Compound & Symmetry & System & Theory & Remark & Result & experiment \\
\hline
hexagonal Sc$_{2}$NbB$_{6}$ & P6/mmm, No. 191 & - & PBEsol & - & energy of formation -0.96 eV per atom & - \\
cubic Y$_{6}$SnGeC$_{2}$ & Fm-3m, No. 225 & - & PBEsol & - & volume 22.1 Å³ per atom & - \\
cubic W$_{3}$Hg & Pm-3n, No. 223 & - & SevenNet-0 (machine-learned potential) & - & lowest optical phonon at the zone centre (negative if imaginary) 20.48 cm⁻¹ & - \\
tetragonal YAg$_{3}$Ge & P4mm, No. 99 & - & PET-MAD-S 1.6 (machine-learned potential) & - & lowest optical phonon at the zone centre (negative if imaginary) 88.05 cm⁻¹ & - \\
tetragonal YAgAu$_{2}$ & P4/mmm, No. 123 & - & optB86b-vdW & - & density of states within about 0.2 eV of the Fermi level 0.620 states/eV per atom; mean Fermi velocity 5.588 10⁵ m/s & - \\
3C-silicon carbide & F-43m, No. 216 & - & EDIP (force field) & without LO-TO splitting & top optical phonon 1094 cm⁻¹ & highest zone-centre phonon 797.5 cm⁻¹ (3C (zinc blende), 292 K, FTIR reflectance) \\
orthorhombic GaAl$_{3}$P$_{3}$Sb & Pmm2, No. 25 & - & GFN1-xTB (tight binding) & - & elastic Debye temperature 323.9 K & - \\
RbKPo & I-4m2 & - & PBEsol & - & mean electronic relative permittivity 3.920; long-wavelength refractive index (mean over directions) 1.980 & - \\
trigonal BaIrSiO$_{6}$ & P312, No. 149 & +1% axial strain in the [11-20] direction & optB86b-vdW & - & density of states within about 0.2 eV of the Fermi level 0.646 states/eV per atom; spin polarisation near the Fermi level 28.16 %; largest spin moment on one atom 0.772 μB & - \\
rhombohedral InAl$_{2}$ & R-3m, No. 166 & - & MACE-MPA-0 (machine-learned potential) & - & energy of formation 0.28 eV per atom & - \\
Ta3Sn & Cmcm & - & r2SCAN+SOC & - & computed band gap 0.00 eV & Ta3Sn (A15, Pm-3n): band gap 0 eV (a metal, no gap) \\
tetragonal CaRh$_{2}$GaSi & I4mm, No. 107 & under 15 GPa & r2SCAN & - & change in volume -9.639 % & - \\
orthorhombic Ta$_{3}$WCo$_{2}$ & Fmm2, No. 42 & +1.5% equibiaxial strain in (001), other strain components zero & HSE06 & - & lowest optical phonon at the zone centre (negative if imaginary) 78.07 cm⁻¹ & - \\
monoclinic molybdenum diphosphide & C2/m, No. 12 & (001) biaxial strain, ε = -1.5% & HISS & - & volume 13.8 Å³ per atom & - \\
CuRhAl2 & P4/mmm & - & HISS & - & volume 13.1 Å³ per atom & - \\
rhombohedral silicon phosphide & R3m, No. 160 & - & RPA@r2SCAN & - & energy relative to the R-3m structure 2.14 meV/atom & - \\
rhombohedral Zr$_{2}$RuCo$_{3}$ & R-3m, No. 166 & - & HISS & doubtful: the cells may be in different spin or electronic states, so their differences needn't come from the stated change; without LO-TO splitting & top optical phonon 325 cm⁻¹ & - \\
trigonal Ni$_{2}$In$_{3}$ & P-3m1, No. 164 & -1.6% axial strain in the [11-20] direction & LDA & - & computed band gap 0.00 eV & - \\
tetragonal YCu$_{2}$GeAs & I4mm, No. 107 & at the lattice parameters of YRu$_{2}$GeAs & r2SCAN & - & lowest optical phonon at the zone centre (negative if imaginary) -89.33 cm⁻¹ & - \\
tetragonal Hf$_{2}$TiAg & P4/mmm, No. 123 & - & PBEsol & - & energy of formation -0.06 eV per atom & - \\
Ti2Ge3C5 & P3m1 & on the lattice of Ti2Si3C5 & DD-r2SCANH & - & computed band gap 1.60 eV & - \\
orthorhombic MgZr$_{3}$Au$_{2}$NiAl$_{2}$ & Amm2, No. 38 & - & r2SCAN+SOC & - & volume 18.0 Å³ per atom & - \\
Pt3Se4Te2 & P3m1 & +1.6% uniaxial strain along [11-20] & r2SCAN+D3(BJ) & - & lattice constant a 3.852 Å; lattice constant c 15.21 Å; density 9.726 g/cm³; mean distance to the nearest neighbour 2.570 Å; shortest distance from Se to its first shell of neighbours 2.536 Å; longest distance from Se to its first shell of neighbours 2.579 Å & - \\
trigonal TaTiN & P-3m1, No. 164 & - & r2SCAN & - & density of states within about 0.2 eV of the Fermi level 0.313 states/eV per atom; Drude plasma energy (mean over directions) 3.764 eV; Drude plasma energy (in the basal plane) 3.596 eV; Drude plasma energy (along c) 4.079 eV; resistivity times mean free path, ρλ (mean over directions) 17.43 10⁻¹⁶ Ω m²; resistivity times mean free path, ρλ (in the basal plane) 17.46 10⁻¹⁶ Ω m² & - \\
orthorhombic Mg$_{5}$ZrPd$_{3}$Zn$_{3}$ & Imm2, No. 44 & - & r2SCAN & - & density of states within about 0.4 eV of the Fermi level 0.409 states/eV per atom; shear modulus (Hill average) 35.25 GPa; Young's modulus (Hill average) 92.61 GPa; Poisson's ratio (Hill average) 0.314; longitudinal speed of sound in a polycrystal 4.666 km/s; transverse speed of sound in a polycrystal 2.432 km/s & - \\
rhombohedral B$_{2}$Ga$_{2}$Al$_{3}$As$_{7}$ & R3m, No. 160 & - & r2SCAN+D3(BJ) & doubtful: it includes the strain energy of another functional's geometry & energy of formation -0.23 eV per atom & - \\
rhombohedral SrCaPt$_{3}$Zn & R3m, No. 160 & under 20 GPa & HSE06 & - & lowest optical phonon at the zone centre (negative if imaginary) 89.40 cm⁻¹ & - \\
monoclinic AlLa$_{2}$ & C2/c, No. 15 & - & SevenNet-l3i5 (machine-learned potential) & doubtful: it relaxed to a cell whose proportions differ from the given one's by over 8% & volume 29.4 Å³ per atom & - \\
delafossite AgInO2 & R-3m & +1.6% biaxial strain in the (11-20) plane & PBEsol & - & energy relative to the unstrained cell 5.541 meV/atom; mean in-plane stress, positive in tension 3.960 GPa & - \\
Be2ZnCdSe4 & Pc & - & HSE06 & - & volume 21.0 Å³ per atom & - \\
cubic ScCdPd$_{4}$ & F-43m, No. 216 & - & HSE06 & - & computed band gap 0.00 eV & - \\
tetragonal Zr$_{3}$PdZn$_{2}$ & P4mm, No. 99 & - & MACE-MPA-0 (machine-learned potential) & - & shear modulus (Hill average) 30.72 GPa; Young's modulus (Hill average) 83.87 GPa; elastic constant C11 132.9 GPa; elastic constant C12 93.74 GPa; elastic constant C13 97.35 GPa; elastic constant C33 103.6 GPa & - \\